| Crystal | Space group | Case | Functional | Remark | Result | measured |
|---|---|---|---|---|---|---|
| 3R-GaSe | - | atomically thin sheet, 3L | LDA | doubtful | IP 5.5 eV | GaSe (P-6m2): ionisation energy 5.4 eV (ultraviolet photoemission in ultrahigh vacuum) |
| Ge4CSi3 | P3m1 | - | GFN1-xTB (tight binding) | - | cell volume per atom 20 Å³/atom | - |
| Au4CuAgSn6 | P3m1 | - | LDA | doubtful: it includes the strain energy of another functional's geometry | ΔHf -0.1 eV atom⁻¹ | - |
| CrSBr | Pmmn | sheet, 2 layers | rev-vdW-DF2 | - | IP 5.9 eV | - |
| PdTe2 | C2/m | - | PBE | - | cell volume per atom 25 Å³/atom | PdTe2 (P-3m1): volume 23.90 Å³/atom (113 K, diffraction) |
| orthorhombic tridymite (SiO2) | C2221 | - | PBE | - | ΔHf -2.7 eV atom⁻¹ | SiO2 (α-quartz): formation enthalpy -910.7 kJ/mol (298 K, assessed for consistency with phase equilibria) |
| WN(10-10) slab | P63mc | thickness t = 10.0 Å | RPBE | doubtful: it includes the strain energy of another functional's geometry | specific surface energy 0.6 J m-2 | - |
| rock-salt SrTe | - | - | WC | - | vL (polycrystal) 3.631 km s⁻¹; speed of sound (shear waves, polycrystal) 2.099 km s⁻¹; elastic Debye temperature θD 209.9 K | - |
| Fe4SbAs | P4mm | - | MACE-MPA-0 (machine-learned potential) | - | cell volume per atom 15 Å³/atom | - |
| NbAlN2 | P-3m1 | neutral niobium-on-aluminum antisite defect, biaxially strained by +2.4% in the (0001) plane (ordered-cell indices), supercell of 36 atoms, chemical potentials of the pure elements | r²SCAN+D3(BJ)-ATM+SOC | doubtful: it includes the strain energy of another functional's geometry | formation energy 1.1 eV | - |
| VCoSi(110) slab | F-43m | thickness t = 5.7 Å | LDA | - | calculated band gap 0.0 eV | - |
| wurtzite AlN | P63mc | (10-10) surface, 8.1 Å film | revTPSS | - | electron affinity χ 2.9 eV | AlN (P63mc): electron affinity 1.9 eV |
| Nb2AsP(010) slab | Imm2 | thickness t = 3.4 Å | PW91 | - | electron affinity χ 4.8 eV | - |
| TaVP2 | Imm2 | - | MACE-MPA-0 (machine-learned potential) | - | bulk modulus B0 202 GPa | - |
| Nb3Al5 | Pmmm | neutral aluminum vacancy defect (site 2 of 4), Nb-rich limit, 32-atom supercell | RPBE | doubtful: it includes the strain energy of another functional's geometry | formation energy 0.8 eV | - |
| HfSiC2 | R3m | tantalum at the hafnium position, substitution level 1/7 | r2SCAN | - | unit-cell edge length a 3.286 Å; unit-cell edge length c 16.66 Å; mean dopant-site bond length (CN = 4) 2.047 Å; relative change in volume per atom -0.900 % | - |
| Pb4Sn4S4TeSe3 | R3m | - | PET-OMat-S (machine-learned potential) | - | polycrystalline shear modulus in the Voigt-Reuss-Hill approximation 16.62 GPa; E_VRH 42.59 GPa; C11 64.28 GPa; C12 20.50 GPa; C13 23.11 GPa; C33 37.96 GPa | - |
| GaAl5P3As3 | P1 | antimony at the arsenic position (site 2 of 3), substitution level 1/6 | PBE+D3 | doubtful: it includes the strain energy of another functional's geometry | substitution energy 0.7 eV | - |
| CsI3(001) slab | Pnma | thickness t = 15.7 Å | HSE06 | - | electron affinity χ 4.0 eV | - |
| In4NP3(11-20) slab | R3m | thickness t = 10.2 Å | PBEsol | - | calculated band gap 0.5 eV | - |
| Ta4C3 | R3m | Cl substituting for C (site 1 of 3), 1 in 12 | r2SCAN | doubtful: it includes the strain energy of another functional's geometry | substitution energy 4.4 eV | - |
| SnGe2SeTe2(11-20) slab | P3m1 | thickness t = 6.3 Å | GLLB-SC | doubtful: the result may have an error that comes from the set-up or the analysis | calculated band gap 0.9 eV | - |
| Mg6Zn2BN | P4/mmm | neutral zinc vacancy defect, 40-atom supercell, referenced to the pure elements | PBEsol | doubtful: it includes the strain energy of another functional's geometry | formation energy 0.3 eV | - |
| Rb2N2O3Se2S | Pm | - | PBEsol | - | cell volume per atom 24 Å³/atom | - |
| WMoTe4 | Pm | - | PET-MAD-S 1.6 (machine-learned potential) | doubtful: it includes the strain energy of another functional's geometry | ΔHf -0.2 eV atom⁻¹ | - |
| Cd3Hg3SSe5 | P3m1 | neutral sulfur interstitial, 36-atom supercell, referenced to the pure elements | LDA | doubtful: it includes the strain energy of another functional's geometry | formation energy 0.8 eV | - |
| Al2Ga4P3As3 | Cm | - | LDA | doubtful: it includes the strain energy of another functional's geometry | ΔHf -0.4 eV atom⁻¹ | - |
| Ta3N5(001) slab | Cmcm | thickness t = 5.1 Å | RPBE | - | electron affinity χ 4.0 eV | - |
| InGaSeTe | - | neutral gallium vacancy defect in a sheet, 36-atom supercell, referenced to the pure elements | PBEsol | - | formation energy 1.2 eV | - |
| Ta | - | (110) film, about 9 Å thick, with Mo for the outermost Ta | PBE | - | density of states within about 0.2 eV of the Fermi energy 0.965 states/eV per atom | - |
| zinc-blende HgTe | - | - | revPBE+D3(BJ) | - | cell volume per atom 35 Å³/atom | volume 33.70 Å³/atom (diffraction) |
| Hf2ZrS2Se4 | - | atomically thin sheet | PW91 | - | calculated widest band gap in the vicinity of the Fermi level 0.545 eV; calculated E_LUMO − E_HOMO 0.545 eV | - |